Simulation summary

When GeO2 (#141) is calculated with SevenNet-l3i5+D3(BJ) (machine-learned potential), the formation energy is -1.6 eV/atom. Measurements on GeO2 (phase not stated) find a formation enthalpy of -580 kJ/mol (298 K).

When Ti3VAl2C2 (#156) (ε_biax = -1% in the (0001) plane) is calculated with PBEsol, the density of states within about 0.2 eV of the Fermi level is 0.400 states/eV per atom, the energy relative to the unstrained cell is 2.651 meV/atom and the mean in-plane stress, positive in tension is -3.402 GPa.

We ran PBE on Bi (#194) (remark: doubtful) and found that its resistivity times mean free path, ρλ (along c) is 8.411 10⁻¹⁶ Ω m².

When WMo3S7Se (P3m1) is calculated with r2SCAN+rVV10 (remark: doubtful: it includes the strain energy of another functional's geometry), the formation energy is -1.0 eV/atom.

When SrTiO3 (#99) is calculated with PBEsol (remark: doubtful: it includes the strain energy of another functional's geometry), the energy relative to the Pm-3m structure is 0.27 meV/atom.

We ran r2SCAN on delta-Ni5Ga3 (under uniaxial strain of -1% in the [001] direction) and found that its volume is 11 Å³/atom. Experiment gives unstrained Ni5Ga3 (Cmmm) a volume of 11.92 Å³/atom (diffraction).

We ran LDA on MnFe2Ni (P4/mmm) (+1% uniaxial strain along [001]) (remark: doubtful) and found that its magnetic moment is 0.5 μB/atom.

When ordered SnS1.5Se0.5 (#156) is calculated with GW (G0W0@PBE), the calculated smallest direct gap is 1.660 eV.

When ordered AlP0.5As0.25Sb0.25 (#111) is calculated with GW (G0W0@PBE), the calculated band gap is 1.1 eV.

We ran MACE-MPA-0 (machine-learned potential) on BaZn2PAs (#156) (remark: without LO-TO splitting) and found that its highest zone-center phonon is 248 cm-1.

When B20 MnSi (P213) (+3% uniaxial strain along [110], other dimensions held) is calculated with AM05, the density of states within about 0.2 eV of the Fermi level is 0.745 states/eV per atom, the spin polarisation near the Fermi level is -37.95 % and the largest spin moment on one atom is 1.008 μB. When unstrained MnSi (B20, P213) is measured, the ordered moment is 0.4 μB (for Mn, approximate, helical ordered state).

When HfGe3O8 (#71) is calculated with vdW-DF-cx, the hole mass (harmonic mean over directions) is 1.560 m_e.